DFT results

Compound; Space group; System; measured; Theory; Remark; Result
WMoO6; Pmc21; sheet, 2 layers; -; GGA-PBE; -; average electron effective mass 0.51 m_0
Al2GaInO6; Cm, monoclinic; -; -; TPSS; doubtful: it includes the strain energy of another functional's geometry; E_f -2.39 eV/atom
K3RbH4; Pm-3m; -; -; TPSS; doubtful: it includes the strain energy of another functional's geometry; ΔE_mix vs. Fm-3m RbH and Fm-3m KH 6.792 meV/atom
(11-20) Ag3Au surface; R-3m, rhombohedral; 7.4 Å thin film; -; GGA-PBE; -; "average nearest-neighbour interatomic distance 2.844 Å; slab thickness d between the centres of the outermost atoms 5.738 Å; min. internuclear distance 2.801 Å"
(100) AsFeLi surface; P4/nmm, tetragonal; 5.7 Å thin film; -; GGA-PBE; -; "average nearest-neighbour interatomic distance 2.417 Å; slab thickness d between the centres of the outermost atoms 3.945 Å; min. internuclear distance 2.297 Å"
quartz (O2Si); P3_121, trigonal; (0001) surface plane, 7.3 Å thin film; O2Si (amorphous): ionisation energy 9.4 eV; LDA; -; ionisation energy 8.76 eV
(10-11) t-Te surface; -; 5.3 Å thin film; bulk Te (P3121): band gap 0.33 eV (0 K, direct); r²SCAN; -; calculated band gap 0.00 eV
AlCu; C2/m; (100) surface, 4.3 Å film; -; LDA; doubtful: it includes the strain energy of another functional's geometry; specific surface energy 1.20 J/m^2
InGaAsP; I212121; -; -; PET-OMat-S (machine-learned potential); -; "highest phonon frequency at q = 0 for the cell used in the calculation 319.7 cm-1; ΔE_mix vs. P-4m2 InGaAs2 and P-4m2 InGaP2 3.928 meV/atom"
GePt2Si; -; (001) surface slab, slab thickness of about 7 Å, indexed in the ordered cell, Ge atoms nearest the surface replaced with Pb; -; GGA-PBEsol; -; work function φ 4.41 eV
Al2NbRu4Ti; R-3m, rhombohedral; neutral titanium antisite on the niobium site (Ti_Nb), supercell of 32 atoms; -; rev-vdW-DF2; doubtful; electronic density of states near the Fermi level (within about 0.4 eV) 0.533 states/eV per atom
HfS4Sn; P2/m, monoclinic; nanosheet, 1L nanosheet; -; PBE+D3(BJ); -; "average nearest-neighbour interatomic distance 2.551 Å; thickness between the outermost atoms 2.944 Å; lattice parameter a 3.628 Å; cell length b 6.359 Å"
Fe2CoNi; Pmmm; (110) surface, 4.1 Å film; -; GGA-PBEsol; -; "electronic density of states near the Fermi level (within about 0.2 eV) 1.026 states/eV per atom; spin polarization near the Fermi level -66.34 %; maximum local spin moment 2.924 Bohr magnetons"
HfSnSSe3; P3m1; Cl substituting for S, 1 in 4; -; r2SCAN+D3(BJ); -; "lattice parameter a 3.764 Å; lattice constant c 12.31 Å; mean distance between the dopant and its 3 nearest neighbours 2.780 Å; relative change in mean atomic volume 1.356 %"
zinc-blende GeSi; -; tin on the germanium site (Sn_Ge), 1 in every 16 substituted; -; GGA-PBE; -; substitution energy 0.42 eV
TaMoSe4; P-6m2; As substituting for Se (next to 3 Ta), 1 in 16; -; PET-MAD-S 1.6 (machine-learned potential); doubtful: it includes the strain energy of another functional's geometry; substitution energy 1.49 eV
InN4Sc2Y; R3m, rhombohedral; neutral scandium antisite on the yttrium site (Sc_Y), 32-atom cell, μ_i = μ_i(pure element); -; PET-OMat-S (machine-learned potential); -; formation energy E_f -0.35 eV
(010) Al3Ni surface; C2/m, monoclinic; 4.2 Å thin film; -; r²SCAN; doubtful: it includes the strain energy of another functional's geometry; specific surface energy 1.39 J/m^2
(110) Fe2MnNi3 surface; Pmmm, orthorhombic; 8.1 Å thin film; -; GGA-PBEsol; -; magnetic moment per atom 1.77 μB/atom
hexagonal Si2Ta; -; -; band gap 0 eV (a metal, no gap); revTPSS; -; calculated band gap 0.00 eV
As4I3P3; Cm, monoclinic; -; -; PBE+D3(BJ); -; "lattice parameter a 15.37 Å; cell length b 3.785 Å; lattice constant c 8.750 Å; D_calc 5.053 g/cc; average nearest-neighbour interatomic distance 2.559 Å; ∠(a, c) of the conventional cell 93.30 °"
Li3Bi; P63/mmc; (0001) surface, 12.8 Å film; -; GGA-PBE; -; "average nearest-neighbour interatomic distance 2.741 Å; slab thickness d between the centres of the outermost atoms 10.95 Å; min. internuclear distance 2.644 Å"
(11-20) AlGaIn2N4 surface; R3m, rhombohedral; 8.3 Å thin film; -; GGA-PBE; doubtful: it includes the strain energy of another functional's geometry; specific surface energy 1.25 J/m^2
CoCuSi2; Pmc21; -; -; MACE-MPA-0 (machine-learned potential); doubtful: it relaxed to a cell whose proportions differ from the given one's by over 8%; bulk modulus B_0 141 GPa
Co2CuNi; I4/mmm, tetragonal; -; -; GGA-PBE; -; "electronic density of states near the Fermi level (within about 0.2 eV) 1.142 states/eV per atom; Fermi velocity averaged over the Fermi surface 2.669 10⁵ m/s; spin polarization near the Fermi level -72.38 %; maximum local spin moment 1.647 Bohr magnetons"
chalcopyrite GaLiSe2; -; -; band gap 3.4 eV (powder, optical band gap); GGA-PBEsol; -; calculated smallest direct gap 2.092 eV
(11-20) alpha-GeTe surface; R3m, rhombohedral; 10.4 Å thin film; -; HSEsol; -; calculated smallest direct gap 0.940 eV
ClRb; Cmmm, orthorhombic; sulfur on the chlorine site (S_Cl), -1.2% (110) epitaxial strain, dopant fraction 1/16; -; PBEsol+D3(BJ); -; "cell spin magnetic moment 1 Bohr magnetons; maximum local spin moment 0.848 Bohr magnetons"
Al3O6Y; C2/m, monoclinic; neutral aluminum vacancy (V_Al) (6-fold site), supercell of 30 atoms; -; RPBE; -; "cell spin magnetic moment 3.003 Bohr magnetons; maximum local spin moment 0.260 Bohr magnetons"
MoS4V; P-3m1, trigonal; neutral vanadium vacancy (Vac_V), 48-atom cell, μ_i = μ_i(pure element); -; MACE-MPA-0 (machine-learned potential); doubtful: it includes the strain energy of another functional's geometry; formation energy E_f 4.72 eV
(100) Ge2IrNiPd2 surface; P4/nmm, tetragonal; 3.7 Å thin film; -; GGA-PBEsol; -; "average nearest-neighbour interatomic distance 2.432 Å; slab thickness d between the centres of the outermost atoms 2.272 Å; min. internuclear distance 2.348 Å"
Rh3Cu2Pd; P-62m; -; -; LDA; doubtful: it includes the strain energy of another functional's geometry; ΔE_mix vs. P-6m2 RhCu and P-6m2 RhPd 0.778 meV/atom